DFT results

HSE06, with r2SCAN's spin-orbit correction gives KZnAs (P63/mmc) (wavelength: 630, thickness: 600, diameter: 10, bias: 0.5, gap: HSE06, bands: semilocal) a theoretical band gap in the photodiode of 1.16 eV. r2SCAN+rVV10 predicts that Pb2TeSe (I41/amd) has a bulk modulus of 48 GPa. r2SCAN gives Zn3TeS2 (Cc) a formation energy of -0.80 eV/atom. Boltzmann equation in r2SCAN+rVV10, with Al's mass set to 63.2 predicts that w-AlN (temperature: 300, grain: 20, mass of: Al, mass: 63.2) has a mean lattice thermal conductivity at 300 K by the Boltzmann equation in r2SCAN, with one element's mass changed of 301.89 W/(m K), a lattice thermal conductivity in its best direction at 300 K by the Boltzmann equation in r2SCAN, with one element's mass changed of 310.77 W/(m K), a lattice thermal conductivity in its worst direction at 300 K by the Boltzmann equation in r2SCAN, with one element's mass changed of 284.15 W/(m K), a ratio of the best direction's lattice thermal conductivity to the worst's at 300 K by the Boltzmann equation in r2SCAN, with one element's mass changed of 1.09, a mean lattice thermal conductivity with one isotope of each element at 300 K by the Boltzmann equation in r2SCAN, with one element's mass changed of 302.16 W/(m K) and a mean width of the phonons, as a share of their frequency, at 300 K by the Boltzmann equation in r2SCAN, with one element's mass changed of 0.27 %. r2SCAN gives Ni2V2TeSeBr4 (P3m1) a density of 5.02 g/cm³, an energy above competing phases of 28 meV/atom, a cohesive energy of 3.73 eV/atom and a states at Fermi level of 0.30 per eV per atom. r2SCAN+rVV10 gives MgBeSe2 (P-4m2) a net magnetic moment of 0.00 μB/atom. r2SCAN predicts that YIrGe (Pnma) has a formation energy of -1.02 eV/atom. As measured, ZrN (cubic, Fm-3m) has a density of 7.3 g/cm³ (293 K) and a cohesive energy of 7.51 eV per atom (atomization energy from thermochemical data at 298 K). r2SCAN+rVV10 gives ZrN (R-3m) a density of 7.28 g/cm³, an energy above competing phases of 42 meV/atom, a cohesive energy of 7.38 eV/atom and a states at Fermi level of 0.28 per eV per atom. r2SCAN+U, with HSE06's ε∞ gives CoNb2O6 (P42/mnm) a highest vibration at Γ, with the longitudinal shift of 858 cm⁻¹ and a largest principal refractive index of 2.40. r2SCAN+U predicts that FeScF5 (C2/c) has a density of 3.46 g/cm³ and an energy above competing phases of 37 meV/atom. HSE06 gives chalcopyrite MgSiP2 (temperature: 300) a lattice thermal conductivity along c at 300 K by the Boltzmann equation in HSE06 of 25.37 W/(m K). r2SCAN+rVV10 gives CaCo2SiO6 (C2/m) a shear modulus of 85 GPa and a Young's modulus of 213 GPa. PBEsol gives Fe4CoAlSi4 (R3m) (remark: the magnetic order is undecided) a net magnetic moment of 0.02 μB/atom. r2SCAN+rVV10 gives PoTe (P3221) a density of 7.81 g/cm³, an energy above competing phases of -13 meV/atom and a cohesive energy of 2.50 eV/atom. r2SCAN+rVV10 predicts that BeTa4Se8 (F-43m) has a net magnetic moment of 0.00 μB/atom. HSE06 gives GeSi15C16 (P-42m) a volume of 10.4 Å³/atom. r2SCAN gives Li4Mg2GaAl (P-4m2) a resistivity at 300 K of a square wire 8 nm wide in r2SCAN of 22.8 μΩ cm and a product of density and phonon-limited resistivity at 300 K of 18.4 μΩ cm g/cm³. MPB, on r2SCAN with the gap of HSE06 predicts that HgTa2O6 (Pbcn) has a least pitch of two waveguides at 532 nm of 778 nm. r2SCAN+U predicts that CrTiSbO6 (P2/c) has a formation energy of -2.37 eV/atom. AMSET without the carriers' screening of phonons (r2SCAN's bands fitted to HSE06's, with spin-orbit coupling) gives half-Heusler ScPtSb (F-43m) a share of polar phonons in the pure crystal's scattering of holes at 300 K of 93 %, a ratio of the best axis's peak power factor with holes at 300 K by AMSET to the worst axis's at that doping of 1.0, a peak power factor with holes at 300 K by AMSET along the best axis of 25.1 μW/(cm K²), a conductivity with 10¹⁹ holes per cm³ at 300 K by AMSET of 430 S/cm and a mobility with 10¹⁹ holes per cm³ at 300 K by AMSET of 269 cm²/(V s). r2SCAN predicts that Fe7CoAl2Si6 (R-3m) has a bulk modulus of 261 GPa. r2SCAN predicts that SmNiGe3 (Cmmm) (remark: 4f moments left out) has a net magnetic moment of 0.00 μB/atom. Experiment gives InGa4N5 (alloy, P63mc) a thermal conductivity of 4.7 W/(m K) (film, doped, 125 nm, along c, 295 K, time-domain thermoreflectance). Boltzmann equation in PET-MAD, on a structure that the potential relaxed and DFT didn't predicts that InGa4N5 (R3m) (temperature: 300) has a share of the lattice thermal conductivity that is tunnelling between modes at 300 K by the Boltzmann equation in a learned potential of 0.00 %, a share of the heat-carrying phonons' scattering that is by four-phonon collisions at 300 K by the Boltzmann equation in a learned potential of 6.0 %, a free path beyond which half of the heat is carried at 300 K by the Boltzmann equation in a learned potential of 141.2 nm, a lattice thermal conductivity along a at 300 K by the Boltzmann equation in a learned potential of 98.31 W/(m K), a lattice thermal conductivity along b at 300 K by the Boltzmann equation in a learned potential of 98.31 W/(m K) and a lattice thermal conductivity along c at 300 K by the Boltzmann equation in a learned potential of 44.98 W/(m K). r2SCAN gives Al4GeC4 (P63mc) a net magnetic moment of 0.00 μB/atom. r2SCAN predicts that PbLaY3Ge3O13 (P63) has a density of 6.03 g/cm³ and a cohesive energy of 6.01 eV/atom. HSE06 predicts that Cs4HgZnP2 (R-3m) has a theoretical least direct gap of 1.96 eV, a theoretical band gap with spin-orbit coupling of 1.60 eV, a density of 4.51 g/cm³ and an energy above competing phases of 52 meV/atom. r2SCAN gives ZrNi4Zn (F-43m) a mean ε2 of the transitions between bands from 800 to 2500 nm of 62.0, a mean absorption of a small sphere in water from 700 to 1350 nm of 3.7 μm² per μm³ and a mean absorption of a small sphere in water from 400 to 700 nm of 15.7 μm² per μm³. r2SCAN+U gives Rb4PbTiO6 (C2/m) a density of 5.04 g/cm³ and an energy above competing phases of 15 meV/atom. r2SCAN+rVV10 gives MgSi2P2Cl2 (R-3m) (temperature: 300) a mean lattice thermal conductivity with one isotope of each element at 300 K by the Boltzmann equation in r2SCAN of 29.87 W/(m K), a share of the heat-carrying phonons' scattering that is by four-phonon collisions at 300 K by the Boltzmann equation in r2SCAN of 9.0 % and a free path beyond which half of the heat is carried at 300 K by the Boltzmann equation in r2SCAN of 108.0 nm. HSE06 gives HgZnBe2Te4 (Pmm2) (carriers: both) an electron mass in HSE06, in the lightest direction of 0.23 mₑ, an electron mass in HSE06, in the heaviest direction of 0.23 mₑ, an assured density-of-states mass of the electrons in HSE06 of 0.17 mₑ, a complexity factor of the electrons in HSE06 of 1, an assured complexity factor of the electrons in HSE06 of 0.9 and a least vertical distance from the electrons' band to the next, near its edge, in HSE06 of 0.37 eV. r2SCAN predicts that KSrBiTeO6 (P-1) has a net magnetic moment of 0.00 μB/atom. r2SCAN gives CaTiSiF2 (P3m1) a density of 3.23 g/cm³, an energy above competing phases of 680 meV/atom and a cohesive energy of 4.82 eV/atom.